Compound; Space group; System; Functional; Result; measured
CuAl2PN4; I-42m; -; r2SCAN; energy above competing phases -46 meV/atom; -
GdNiZnGa3; Cmcm; -; r2SCAN+rVV10; "shear modulus 61 GPa; Young's modulus 153 GPa"; -
CuAlP2Se6; R3, rhombohedral; -; r2SCAN+rVV10; "density 4.52 g/cm³; energy above competing phases -18 meV/atom; cohesive energy 3.48 eV/atom"; -
TiOCl; Pmmn; transition: Néel; r2SCAN+rVV10 fit to orders, Monte Carlo; Néel temperature by the fit to orders 31 K; -
Cs2PdCl6 (cesium hexachloropalladate(IV)); Fm-3m, cubic; -; HSE06; calculated band gap 2.5 eV; -
KF3; I4/mcm; -; r2SCAN+rVV10; volume 15 Å³ per atom; -
Ce3Sc4O12 (cerium scandium oxide); R3, rhombohedral; -; r2SCAN; net moment 0.0 μB per atom; -
Sc3GeC; Pm-3m, cubic; -; r2SCAN; "density 4.18 g/cm³; energy above competing phases -62 meV/atom; cohesive energy 5.57 eV/atom; states at Fermi level 0.47 per eV per atom"; -
Cr4GaB4 (chromium gallium boride); Immm, orthorhombic; -; PBE; volume 9 Å³ per atom; -
GeB2O3F2; P31m; -; r2SCAN+D4; volume 10 Å³ per atom; -
K2Pd3S6 (potassium palladium sulfide); C2/m, monoclinic; -; r2SCAN+rVV10; volume 21 Å³ per atom; -
CsInCl2; R-3m; -; HSE06; calculated band gap 3.5 eV; -
RuPd2Be2 intermetallic; I4/mmm, tetragonal; -; r2SCAN; calculated band gap 0.0 eV; -
NdO5H7; P21/m; -; a learned potential, on a structure that the potential relaxed and DFT didn't; "volume by a learned potential, on a structure that it relaxed and DFT didn't 8.90 Å³ per atom; formation energy by a learned potential, on a structure that it relaxed and DFT didn't -1.596 eV per atom; energy above rivals by a learned potential, on a structure that it relaxed and DFT didn't 68 meV per atom"; -
Cr2UO6 (chromium uranium oxide); P-31m, trigonal; -; r2SCAN+U; "shear modulus 89 GPa; Young's modulus 235 GPa"; -
RbFe2Te3; Cmcm; -; r2SCAN linear response; "magnon bandwidth by linear response 261 meV; Curie-Weiss temperature by linear response -928 K; magnon speed by linear response 76.7 km/s"; -
CaTi6O13 (calcium titanium oxide); P-1, triclinic; -; r2SCAN; energy of formation -3.3 eV per atom; -
VB2 (vanadium diboride); P6_3/mmc, hexagonal; -; r2SCAN; "density 4.85 g/cm³; energy above competing phases 95 meV/atom; cohesive energy 6.36 eV/atom; states at Fermi level 0.19 per eV per atom"; VB2 (hexagonal, P6/mmm): density = 5.1 g/cm³ (X-ray), cohesive energy = 6.43 eV per atom (atomization energy from thermochemical data at 298 K)
YCuAs2; P21/m; -; r2SCAN; energy of formation -0.9 eV per atom; -
PSI; P2_1/c, monoclinic; -; rev-vdW-DF2; volume 28 Å³ per atom; -
Fe2TeO6; P21; -; r2SCAN+rVV10; volume 11 Å³ per atom; Fe2TeO6 (P42/mnm): volume = 10.69 Å³/atom (diffraction)
Pt2NiAl; P4/mmm; -; PBE; "density 14.25 g/cm³; energy above competing phases -28 meV/atom; cohesive energy 5.48 eV/atom; states at Fermi level 0.68 per eV per atom"; -
CsLi2TlCl4 (cesium lithium thallium chloride); P4/mcc, tetragonal; -; r2SCAN+rVV10; energy of formation -1.9 eV per atom; -
Rb4MnF6 (rubidium manganese fluoride); P4/mmm, tetragonal; -; r2SCAN+U; volume 20 Å³ per atom; -
Fe2MoO4; P4122; -; r2SCAN+U; volume 12 Å³ per atom; -
Ag3Ti2F14 (silver titanium fluoride); P-1, triclinic; -; r2SCAN+U; net moment 0.1 μB per atom; -
KGaF4 (potassium tetrafluorogallate); P-6, hexagonal; -; r2SCAN; volume 15 Å³ per atom; KGaF4 (Pnma): volume = 14.56 Å³/atom (diffraction)
SnReF8; P4/mmm; -; HSE06; calculated band gap 2.8 eV; -
Li2MnTiO4; C2; -; r2SCAN+U; calculated least direct gap 0.90 eV; -
TlNi2S2 (thallium nickel sulfide); I4/mmm, tetragonal; -; r2SCAN+rVV10; net moment 0.0 μB per atom; -
LiAl(CN2)2; Pnnm; -; r2SCAN; net moment 0.0 μB per atom; -
Fe3Ni4As4 (iron nickel arsenide); C2/m, monoclinic; -; r2SCAN; "largest atomic moment 2.92 μB; magnetisation 0.00 T; size of the spin polarisation at Fermi level 0.0 %; lead of parallel spins over the best other order -58 meV per magnetic atom"; -